Computed values

## N$_{3}$TaTh in #62
r2SCAN results
crystallographic density D$_{x}$: 11.54 g/cc
energy relative to competing phases: -174 meV per atom
cohesive energy of the solid: 7.36 eV/atom

## Y2HfO5 in Pnma
HSE06 results
HSE06 lattice thermal conductivity along the most conductive direction at 300 K: 7.99 W/m·K

## chalcopyrite GeMgP$_{2}$
strained cells' levels (r2SCAN, without spin-orbit coupling) results
CBM deformation potential E$_{def}$: 2.3 eV

## AgAsIn$_{2}$S$_{2}$ in #119
DD-r2SCANH with spin-orbit coupling results
calculated VBM–CBM gap: 0.83 eV

## Br$_{2}$HLa in #194
perturbation theory (r2SCAN) results
ε$_{inf}$ specified in the AMSET settings: 4.1

## rock-salt PoSr
strained cells' stresses (r2SCAN) results
longitudinal modulus used as AMSET input: 57 GPa

## CsCl-type FeSi
r2SCAN+DMFT at 600 K with a fixed double counting, paramagnetic, with an assumed rate for phonons results
remark: with mostly assumed scattering
DMFT resistivity in the paramagnetic state at 600 K: 69 μΩ·cm
DMFT thermopower in the paramagnetic state at 600 K: 79 μV K⁻¹

## BaSn3S4 in P21/c, (210) surface
r2SCAN+rVV10 results
surface energy: 0.37 J m⁻²

## AsBi$_{3}$In$_{4}$ in #215
PBEsol results
shear modulus μ: 15 GPa
Young's modulus: 40 GPa

## Nb
r2SCAN results
volume per atom: 18.0 Å³ per atom
lab value: volume 17.98 Å³/atom (diffraction)

## InSb3S6 in P21/m
HSE06 results
calculated min. direct gap: 1.09 eV

## AgCoO2 in P63/mmc
r2SCAN results
e-ph coupling parameter for 0.05 excess electrons per atom using the r²SCAN functional: 0.115
ω$_{log}$ (r2SCAN, electron doping of 0.05 e/atom): 34.8 meV
superconducting T$_{c}$ from an anisotropic r2SCAN calculation with 0.05 extra electrons/atom: 0.0 K
T$_{c}$ at 0.05 e/atom electron doping (r2SCAN): 0.0 K

## Hg$_{2}$S$_{3}$Zn in #36, temperature: 300, mass of: Hg, mass: 24.3
Boltzmann equation in r2SCAN+rVV10, with Hg's mass set to 24.3 results
r2SCAN Boltzmann-transport lattice thermal conductivity κ$_{lat}$ at 300 K, averaged over x, y and z, with the mass of one element artificially changed: 1.92 W/m·K
maximum directional κ$_{L}$ at 300 K from the r2SCAN phonon Boltzmann transport equation with one element's mass modified: 2.06 W/m·K
κ$_{lat}$ along the lowest-conductivity axis (T = 300 K, BTE, r²SCAN, mass of one atomic species changed): 1.82 W/m·K
lattice thermal conductivity anisotropy κ$_{max}$/κ$_{min}$ at 300 K with one element's mass changed (BTE, r2SCAN): 1.13
κ$_{lat}$ (avg., isotopically pure, 300 K, r2SCAN-BTE, mass of one element modified): 1.92 W/m·K
average phonon linewidth-to-frequency ratio at 300 K from the r2SCAN Boltzmann transport equation with the mass of one element modified: 7.87 %

## AuBiNa in #216
Ziman's formula (on r2SCAN's electron-phonon coupling, with PBEsol's spin-orbit correction) results
r2SCAN phonon-limited temperature coefficient of resistivity α at 300 K with any correction for spin-orbit coupling: 0.340 % per K

## Hf$_{6}$NZr$_{3}$ in #36, (0 6 1) face
r2SCAN results
surface energy: 1.97 J m⁻²

## O$_{3}$PbZr in #148
r2SCAN's bands fitted to HSE06's (with spin-orbit coupling) results
band gap used in the calculation (HSE06 with spin-orbit coupling): 3.61 eV

## SnTe$_{4}$Zr in #10
r2SCAN results
volume per atom: 34.1 Å³ per atom

## spinel MgO$_{4}$Rh$_{2}$ in #227
r2SCAN results
volume per atom: 11.2 Å³ per atom
lab value: volume 11.08 Å³/atom (diffraction)

## As$_{2}$O$_{9}$Zr$_{2}$ in #12
r2SCAN results
volume per atom: 14.3 Å³ per atom

## ordered Ga$_{0.125}$Al$_{0.875}$N in #8
r2SCAN results
crystallographic density D$_{x}$: 3.65 g/cc
energy relative to competing phases: 3 meV per atom
cohesive energy of the solid: 5.65 eV/atom

## face-centered cubic Zr
r2SCAN results
volume per atom: 23.3 Å³ per atom
lab value: Zr (Im-3m): volume 23.72 Å³/atom (diffraction)

## AgZn2InTe4 in I-42m
r2SCAN+rVV10 results
remark: without LO-TO splitting
ω$_{max}$(Γ): 181 cm^-1

## Ag$_{3}$AsSe$_{4}$ in #31
HSE06 results
calculated min. direct gap: 0.98 eV

## MgO$_{6}$Pb$_{2}$U in #14
r2SCAN results
crystallographic density D$_{x}$: 9.09 g/cc
cohesive energy of the solid: 5.40 eV/atom